Computed values

crystal, symmetry, system, experimental value, functional, volume per atom [Å³ per atom]
MnF2, I4/mmm, -, MnF2 (P42/mnm): volume 13.10 Å³/atom (diffraction), CHGNet 0.3.0 (machine-learned potential), 12.1
AlH₃, R3̄c, -, "AlH3 (Pnnm): volume 9.52 Å³/atom (293 K, diffraction)", LDA, 7.7
Al₃CrCd₂O₈, R3̄m, -, -, HSE06, 10.7
ZrNbGe2, P-6m2, at 5 GPa, -, PBEsol, 18.1